cubic NaTaO3 in Pm-3m, +1.5% uniaxial strain along [001]
functional: hybrid DFT (HSE06)
theoretical VBM–CBM gap: 3.55 eV
experiment: unstrained NaTaO3 (perovskite, Pnma): band gap 4.0 eV (powder, diffuse reflectance)

AuCu2Sn3 in P-3m1
functional: DFT (PBEsol)
theoretical VBM–CBM gap: 0.00 eV

FeNbO2Se2 in P2/m, no spin
functional: DFT (r2SCAN)
theoretical VBM–CBM gap: 0.00 eV

ordered In0.5Ga0.5N in R-3m
functional: DFT (r2SCAN)
theoretical VBM–CBM gap: 1.09 eV
experiment: In0.5Ga0.5N (alloy, wurtzite, P63mc): band gap 1.75 eV (film, 295 K, optical absorption)

Ge2SSe in Pmn21, +0.8% biaxial strain in the (010) plane
functional: HSE06@PBE
theoretical VBM–CBM gap: 1.45 eV
experiment: unstrained Ge2SSe (alloy, Pnma): band gap 1.38 eV (polarised absorption and photoreflectance)

AlN in P63/mmc
functional: GW (G0W0@PBE)
theoretical VBM–CBM gap: 6.22 eV
experiment: AlN (2H, P63mc): band gap 6.2 eV (300 K)

Pt2Au2CdGe in P-6m2, at 4.5 GPa
functional: DFT (r2SCAN)
theoretical VBM–CBM gap: 0.00 eV

Mo3Sb7 in Im-3m, at 2 GPa
functional: DFT (PBE)
theoretical VBM–CBM gap: 0.00 eV

Zn5S2Se3 in I-4m2, +0.5% biaxial strain in the (100) plane
functional: DFT (PBE)
theoretical VBM–CBM gap: 1.34 eV
experiment: ZnS0.4Se0.6 (alloy, F-43m): band gap 2.83 eV (film, optical transmittance)

SrPbTi2O6 in I4mm, +1.5% uniaxial strain along [100]
functional: optB86b-vdW
theoretical VBM–CBM gap: 2.04 eV
experiment: Pb0.5Sr0.5TiO3 (alloy): optical gap 3.55 eV (film)

Si2GeC in Cm
functional: PBE+D3
theoretical VBM–CBM gap: 0.00 eV

ordered Ga1.5Al0.5O3 in Cm
functional: HSE06@PBE
theoretical VBM–CBM gap: 4.53 eV
experiment: Ga1.5Al0.5O3 (alloy, monoclinic beta, C2/m): band gap 5.15 eV (film, XPS energy loss onset)

GaAl2AsSb2 in Imm2, at 3 GPa
functional: HSE06@PBE
theoretical VBM–CBM gap: 1.20 eV

PbZnI4 in R-3m
functional: hybrid DFT (HSE06)
theoretical VBM–CBM gap: 2.23 eV

V3Al2N in P4132
functional: DFT (PBE)
theoretical VBM–CBM gap: 0.00 eV

NbTaAl6 in C2/m, +2% biaxial strain in the (001) plane
functional: DFT (PBE)
theoretical VBM–CBM gap: 0.00 eV

SiO2 in P6422, +1% uniaxial strain along [11-20]
functional: PBE0@PBE
theoretical VBM–CBM gap: 8.28 eV
experiment: unstrained SiO2 (quartz, P3121): band gap 9.0 eV (approximate)

In6SbAs5 in P3m1, -1% uniaxial strain along [0001]
functional: DFT (PBE)
theoretical VBM–CBM gap: 0.00 eV

monoclinic NiP2 in C2/c, -0.8% biaxial strain in the (100) plane
functional: HSEsol
remark: doubtful: the k-points may have missed a band edge, or a crossing of bands
theoretical VBM–CBM gap: 1.24 eV
experiment: unstrained NiP2 (monoclinic, C2/c): band gap 0.5 eV (polycrystal, thermal gap, extrapolated to 0 K, resistivity versus temperature)

MgZnO2 in R-3m, -2.4% uniaxial strain along [1-100]
functional: HSE06@PBE
theoretical VBM–CBM gap: 4.45 eV
experiment: Mg0.5Zn0.5O (alloy): band gap 4.5 eV (film, metastable solid solution)

rock-salt NaBr in Fm-3m
functional: LDA+SOC
theoretical VBM–CBM gap: 3.67 eV
experiment: band gap 7.1 eV

InGaS3 in R-3, +0.75% uniaxial strain along [0001]
functional: r²SCAN+D3(BJ)
theoretical VBM–CBM gap: 1.07 eV
experiment: unstrained InGaS3 (P61): band gap 2.73 eV (imaging spectroscopic ellipsometry)

half-Heusler ZrNiSn, +2% biaxial strain in the (001) plane, other dimensions held
functional: TASK
theoretical VBM–CBM gap: 0.62 eV
experiment: unstrained ZrNiSn (F-43m): band gap 0.46 eV (activation of high-temperature resistivity)

rock-salt BaSe, at 1.5 GPa
functional: HSE06@PBE
theoretical VBM–CBM gap: 2.63 eV
experiment: BaSe (Fm-3m) at ambient pressure: band gap 3.7 eV

SnHfO4 in Cmmm, on the lattice of SnGeO4
functional: GW (G0W0@PBE)
theoretical VBM–CBM gap: 4.83 eV

NiAs-type MgSe in P63/mmc
functional: GW (G0W0@PBEsol)
theoretical VBM–CBM gap: 3.55 eV
experiment: MgSe (zinc blende, F-43m): band gap 4.05 eV (300 K)

Ta3V3C2N in P3
functional: DFT (r2SCAN)
theoretical VBM–CBM gap: 0.00 eV

GeO2 in I41/amd
functional: LAK
theoretical VBM–CBM gap: 3.40 eV
experiment: GeO2 (rutile, P42/mnm): band gap 4.68 eV

CuTi4AlSe8 in F-43m
functional: hybrid DFT (HSE06)
theoretical VBM–CBM gap: 0.00 eV

VTi2ZrN4 in P2/m, +1% biaxial strain in the (010) plane
functional: DFT (PBE)
theoretical VBM–CBM gap: 0.00 eV

GaBNAs in R3m
functional: DFT (r2SCAN)
theoretical VBM–CBM gap: 0.00 eV

Sr2HgOsO6 in Fm-3m
functional: SCAN
theoretical VBM–CBM gap: 0.00 eV